Within optB88-vdW, La1 Pd2 Sb2 (P4/nmm) is found to have a computed VBM–CBM gap of 0.00 eV. In experiments on it, the band gap is 0 eV (a metal, no gap). Al2 Ga1 In1 O6 (Cm) (uniaxial strain ∥ [001]: +1.5%) was studied in DFT-PBE, where its computed VBM–CBM gap equals 2.79 eV.